Calculated properties

Zr4Pt4SnGeSi2 in Pm was studied in PET-MAD-S 1.6 (machine-learned potential), where its average volume per atom equals 19.8 Å³/atom. tetragonal IrRh2 in #141 was studied in DFT (r2SCAN), where its average volume per atom equals 13.9 Å³/atom. Within vdW-DF2, MoWCoNi2Si4 in Cm is found to have an average volume per atom of 15.2 Å³/atom. monoclinic Ba2Cu4Zn5 in #12 was studied in DFT (PBEsol), where its average volume per atom equals 19.6 Å³/atom. Ag2S3 in Fdd2 was studied in r2SCAN+D4, where its average volume per atom equals 22.6 Å³/atom. Within MACE-MPA-0 (machine-learned potential), tetragonal SrCoZnP in #129 is found to have an average volume per atom of 20.2 Å³/atom. Within DFT (LDA), tetragonal Ga4PBiSb2 in #111 is found to have an average volume per atom of 26.5 Å³/atom. tetragonal Hf3ScAs2 in #115 was studied in DFT (LDA), where its average volume per atom equals 17.9 Å³/atom. Within MACE-MPA-0 (machine-learned potential), tetragonal Ti2NbIn in #123 is found to have an average volume per atom of 18.5 Å³/atom. In experiments on ZrTiSe4 (P2/m), the volume is 23.13 Å³/atom (diffraction). ZrTiSe4 in C2/m was studied in rev-vdW-DF2, where its average volume per atom equals 23.7 Å³/atom. elpasolite Cs2NaLaCl6 in Fm-3m was studied in SevenNet-l3i5+D3(BJ) (machine-learned potential), where its average volume per atom equals 33.0 Å³/atom. Within r2SCAN+D3(BJ), SbPTe3 in C2/m is found to have an average volume per atom of 30.4 Å³/atom.